DFT results

formula & space group & case & expt. & theory & bulk modulus K [GPa] \\
\hline
HfFe4Cu & F-43m & - & - & GGA-PBEsol & 187 \\
SnV2WS8 & #10 & - & - & rVV10 & 42 \\
Sr2MgAl3 & Cm & - & - & r²SCAN & 40 \\
IrCuMo4WTa & #25 & - & - & MACE-MPA-0 (machine-learned potential) & 270 \\
C6H8I4Hg2N2 & P-1 & - & - & rVV10 & 12 \\
Al2Ni & #225 & on the lattice of NiSi2 & - & PET-OMat-S (machine-learned potential) & 201 \\
PtCo3Mn4 & #123 & - & - & GGA-PBEsol & 211 \\
PdFeCo2 & #129 & - & - & GGA-PBEsol & 216 \\
RhCo & #62 & - & - & MACE-MPA-0 (machine-learned potential) & 223 \\
Nb3CrAl2B2 & P3m1 & on the lattice of Nb3CrAl2C2 & - & PET-OMat-S (machine-learned potential) & 176 \\
RbCsI2O6 & #6 & - & - & MACE-MPA-0+D3(BJ) (machine-learned potential) & 24 \\
full-Heusler SnNi2Hf & #225 & - & - & GGA-PBEsol & 171 \\
SrCu3Al2 & P6/mmm & - & - & GGA-PBEsol & 83 \\
Te & Pm-3m & - & Te (hexagonal, P3121): bulk modulus = 23.02 GPa & vdW-DF3-opt1 & 55 \\
Al4AgCu3O8 & #166 & - & - & GGA-PBEsol & 178 \\
Sn2La2O5Se2 & #139 & - & - & MACE-MPA-0+D3(BJ) (machine-learned potential) & 81 \\
HfGeSi4N8 & #6 & - & - & GFN1-xTB (tight binding) & 155 \\
Bi2Sr5OTe & #123 & on the lattice of Sr5Bi2OSe & - & GGA-PBEsol & 46 \\
HgCdSeTe & #156 & - & - & Stillinger-Weber (force field) & 47 \\
Rh4TiHf3Si4 & #8 & - & - & PET-OMAD-S (machine-learned potential) & 180 \\
VTi2HfN4 & #8 & - & - & MACE-MPA-0 (machine-learned potential) & 242 \\
Zn3Ni2Ti & #123 & - & - & GGA-PBEsol & 150 \\
LiAgAl2Se4 & I-4 & - & - & MACE-MPA-0 (machine-learned potential) & 41 \\
CoTi & #62 & - & CoTi (Pm-3m): bulk modulus = 154 GPa & MACE-MPA-0 (machine-learned potential) & 135 \\
Heusler AlPt2Sc & - & - & - & GGA-PBEsol & 174 \\
Ca2AuO2I & R-3m & - & - & MACE-MPA-0 (machine-learned potential) & 56 \\
Heusler Fe2MnSi & - & - & - & MACE-MPA-0 (machine-learned potential) & 190 \\
beta-HgS & F-43m & - & HgS (α (cinnabar), P3121): bulk modulus = 19.4 GPa (298 K) & rev-vdW-DF2 & 54 \\
CoPb2 & C2/m & - & - & GGA-PBEsol & 65 \\
In3P2Sb & I4/mmm & - & - & HSE & 72 \\
W3Te4 & #176 & - & - & DFT-LDA & 75 \\
NiZn5Se8 & #216 & - & - & MACE-MPA-0 (machine-learned potential) & 61 \\